Computed values

TPSS run on wurtzite CdO finished: atomic volume = 16.8 A^3/atom [experimental value: CdO (Fm-3m): volume 12.95 Å³/atom (diffraction)]
GGA-PBE run on AsAuSr (No. 194), +3% (101̄0) biaxial strain finished: atomic volume = 26.5 A^3/atom
PET-OMAD-S (machine-learned potential) run on GeSi3 (R3m), at 0.5 GPa finished: atomic volume = 20.5 A^3/atom
GGA-PBEsol run on Ni₇Pd (No. 10) finished: atomic volume = 11.0 A^3/atom